* wurtzite aluminum monophosphide (No. 186): PBE mean atomic volume 21 Å³ per atom
* W₅MoN₆ (No. 44), +1.5% biaxial strain in the (001) plane: PBEsol mean atomic volume 10 Å³ per atom
* copper: revTPSS mean atomic volume 11 Å³ per atom; vs expt.: volume 11.60 Å³/atom (diffraction)
* Ga₆PAs₂Sb₃ (No. 6): PBEsol mean atomic volume 25 Å³ per atom
* SnWS₄ (No. 74): PBE mean atomic volume 24 Å³ per atom
* MgCoO₂ (No. 166): PBEsol mean atomic volume 9 Å³ per atom
* ordered MoSSe₀.₅Te₀.₅ (No. 156), +1% biaxial strain in the (0001) plane: LDA mean atomic volume 20 Å³ per atom
* Ba₂NbSnO₆ (No. 123), -1.5% biaxial strain in the (001) plane: PET-MAD-S 1.6 (machine-learned potential) mean atomic volume 14 Å³ per atom
* diniobium pentoxide (No. 55): PBE mean atomic volume 18 Å³ per atom; vs expt.: Nb2O5 (C2/c): volume 11.91 Å³/atom (diffraction)
* ordered PbHf₀.₅Ti₀.₅O₃ (No. 123): PBE mean atomic volume 13 Å³ per atom
* ordered In₀.₂₅Al₀.₇₅As₀.₇₅Sb₀.₂₅ (No. 46): PBEsol mean atomic volume 26 Å³ per atom
* LaInSeTe (No. 160): MACE-MPA-0 (machine-learned potential) mean atomic volume 35 Å³ per atom
* SnSi₅C₆ (No. 156), +1.5% biaxial strain in the (0001) plane: GFN1-xTB (tight binding) mean atomic volume 12 Å³ per atom
* antimonic oxide (No. 139): SevenNet-l3i5 (machine-learned potential) mean atomic volume 19 Å³ per atom; vs expt.: Sb2O5 (C2/c): volume 11.37 Å³/atom (diffraction)
* WReS₄ (No. 187), at 6 GPa: r2SCAN+rVV10 mean atomic volume 16 Å³ per atom
* ordered Cd₀.₅Zn₀.₅Se (No. 156): PET-OMAD-S (machine-learned potential) mean atomic volume 25 Å³ per atom
* InGaAsBi (No. 25), +1.2% biaxial strain in the (100) plane: PET-MAD-S 1.6 (machine-learned potential) mean atomic volume 31 Å³ per atom
* CO2 (P6422): PW91 mean atomic volume 8 Å³ per atom; vs expt.: CO2 (Pa-3): volume 14.82 Å³/atom (150 K, diffraction)
* alpha-gallium sesquioxide: PET-OMat-S (machine-learned potential) mean atomic volume 10 Å³ per atom; vs expt.: Ga2O3 (C2/m): volume 10.44 Å³/atom (273 K, diffraction)
* CsCl-type TiFe: PBE mean atomic volume 13 Å³ per atom; vs expt.: volume 13.18 Å³/atom (diffraction)
* ordered Hf₀.₅Zr₀.₅NiSi₂ (No. 6): PET-OMat-S (machine-learned potential) mean atomic volume 14 Å³ per atom
* R8 germanium: GFN1-xTB (tight binding) mean atomic volume 22 Å³ per atom; vs expt.: Ge (Fd-3m): volume 22.63 Å³/atom (diffraction)
* ordered Ba₀.₅Sr₀.₅RuO₃ (No. 38), +0.5% biaxial strain in the (010) plane: PBEsol mean atomic volume 13 Å³ per atom
* ScLuAl₂O₆ (No. 14), at 12 GPa: PBEsol mean atomic volume 10 Å³ per atom
* ordered W₀.₅Mo₀.₅N (No. 194), +1.5% uniaxial strain along [0001]: PBEsol mean atomic volume 10 Å³ per atom
* InBN₂ (No. 156): PBEsol mean atomic volume 10 Å³ per atom
* GeSi7C7Sn (P3m1), -1% uniaxial strain along [0001]: MACE-MPA-0 (machine-learned potential) mean atomic volume 12 Å³ per atom
* ordered Ga₀.₇₅Al₀.₂₅P (No. 38), at 1.5 GPa: PBEsol mean atomic volume 20 Å³ per atom
* SnZnSeTe (No. 6): PBEsol mean atomic volume 28 Å³ per atom
* LiPdGa₂ (No. 225): MACE-MPA-0 (machine-learned potential) mean atomic volume 15 Å³ per atom; vs expt.: volume 13.87 Å³/atom (diffraction)
* ordered In₀.₅Al₀.₅N (No. 156), -1% biaxial strain in the (0001) plane: PBE+D3(BJ) mean atomic volume 13 Å³ per atom
* Ni₃Te₂ (No. 11): PET-MAD-S 1.6 (machine-learned potential) mean atomic volume 17 Å³ per atom; vs expt.: volume 17.41 Å³/atom (diffraction)